Computed values

BLYP run on cubic dysprosium gallium garnet (space group Ia3̄d) (remark: 4f levels left out) finished: calculated band gap = 3.21 eV
HSE run on NbBr5 (space group P-1) finished: calculated band gap = 2.71 eV; vs experiment: NbBr5 (phase not stated): band gap = 2.0 eV
r2SCAN0 run on hexagonal cesium manganese bromide (space group P6₃/mmc) finished: calculated band gap = 5.99 eV
HSEsol run on orthorhombic strontium tetraborate (space group Pmn2₁) finished: calculated band gap = 9.19 eV; vs experiment: optical gap = 10.33 eV (orthorhombic Pmn21, optical absorption edge)
GLLB-SC run on monoclinic KSi₂P₃ (space group C2/c), on the r2SCAN structure finished: calculated band gap = 1.98 eV
vdW-DF-cx run on AlOCl (space group Pmmn) finished: calculated band gap = 5.80 eV
B3LYP run on monoclinic tin selenohypodiphosphate (space group P2₁/c), on the r2SCAN+rVV10 structure (remark: it relaxed far from the starting structure) finished: calculated band gap = 2.23 eV; vs experiment: band gap = 1.73 eV (single crystal)
CAM-B3LYP run on rhombohedral RbTbSe₂ (space group R3̄m), on the r2SCAN+rVV10 structure (remark: 4f levels left out) finished: calculated band gap = 5.37 eV
HSE06+D3 run on A15 V₃Sn finished: calculated band gap = 0.15 eV; vs experiment: band gap = 0 eV (A15, a metal, no gap)
PBEsol-1/2 run on defect chalcopyrite cadmium thiogallate (space group I4̄), on the r2SCAN structure finished: calculated band gap = 3.42 eV; vs experiment: band gap = 3.44 eV (single crystal, photoelectric measurements)
G0W0 from HSE06 run on cubic Tl₃TaS₄ (space group I4̄3m), on the r2SCAN+rVV10 structure finished: calculated band gap = 3.77 eV; vs experiment: band gap = 2.7 eV (optical absorption edge)
HSE06 with spin-orbit coupling run on monoclinic CsInTe₂ (space group C2/c), on the r2SCAN+rVV10 structure finished: calculated band gap = 2.03 eV; vs experiment: CsInTe2 (I4/mcm): band gap = 2.16 eV
CAM-B3LYP run on SrHfO3 (space group Pnma), on the r2SCAN structure finished: calculated band gap = 9.03 eV; vs experiment: SrHfO3 (Pnma): band gap = 6.1 eV (film, spectroscopic ellipsometry)
G0W0 from r2SCAN run on α-Zn3P2 (space group P42/nmc), on the r2SCAN structure finished: calculated band gap = 1.21 eV; vs experiment: band gap = 1.5 eV (300 K, direct)
rVV10 run on cubic gadolinium hexaboride (space group Pm3̄m) finished: calculated band gap = 0.00 eV
PBE0 run on monoclinic CsSbSe₂ (space group P2₁/c) finished: calculated band gap = 2.65 eV
AM05 run on TlInP2Se6 (space group P-1) (remark: it relaxed far from the starting structure) finished: calculated band gap = 1.59 eV
B3LYP run on rock-salt samarium monotelluride, 4f electrons in the valence, on the r2SCAN+U structure finished: calculated band gap = 1.20 eV; vs experiment: band gap = 0.63 eV (cubic, 4f-5d transition)
revPBE+D3 run on bertrandite (Be₄Si₂O₇(OH)₂) finished: calculated band gap = 6.25 eV
HSE06, corrected for spin-orbit coupling run on defect chalcopyrite HgIn₂Te₄ finished: calculated band gap = 1.00 eV; vs experiment: band gap = 0.86 eV
B3LYP run on RuO2 (space group P42/mnm) finished: calculated band gap = 0.80 eV; vs experiment: band gap = 0 eV (rutile, metallic, no gap)
r2SCANh run on monoclinic Pb₃BiV₃O₁₂ (space group Cc) finished: calculated band gap = 3.63 eV
r2SCAN+D3 run on tetragonal red lead (space group P4₂/mbc) finished: calculated band gap = 1.53 eV; vs experiment: band gap = 2.1 eV (powder, optical)
r2SCANh run on CaCuP2O7 (space group P21/c) finished: calculated band gap = 3.23 eV
GGA-PBEsol run on tetragonal Na₃MoO₄Cl (space group P4/nmm) finished: calculated band gap = 4.38 eV
B3LYP run on α-cobalt(II) iodide (space group P3̄m1), on the r2SCAN+U+rVV10 structure (remark: it relaxed far from the starting structure) finished: calculated band gap = 2.67 eV
HSE06, corrected for spin-orbit coupling run on rock-salt SnTe (space group Fm-3m) finished: calculated band gap = 0.00 eV; vs experiment: band gap = 0.18 eV (NaCl type, 300 K)
B3LYP run on rock-salt AgCl (space group Fm-3m), on the r2SCAN structure finished: calculated band gap = 2.71 eV; vs experiment: band gap = 3.2 eV (rock-salt, 300 K, indirect)
HSE run on trigonal CaZn₂P₂ (space group P3̄m1) finished: calculated band gap = 1.55 eV
PBE0 run on cadmium chromium selenide spinel finished: calculated band gap = 1.93 eV; vs experiment: optical gap = 1.32 eV (spinel, 298 K, optical absorption edge)
HSE06+D3 run on perovskite barium zirconium sulfide (space group Pnma) finished: calculated band gap = 1.76 eV; vs experiment: band gap = 1.94 eV (powder)
G0W0 from HSE06 run on hexagonal Bi₃(TeO₆)(BO₃) (space group P6₃), on the r2SCAN structure finished: calculated band gap = 4.82 eV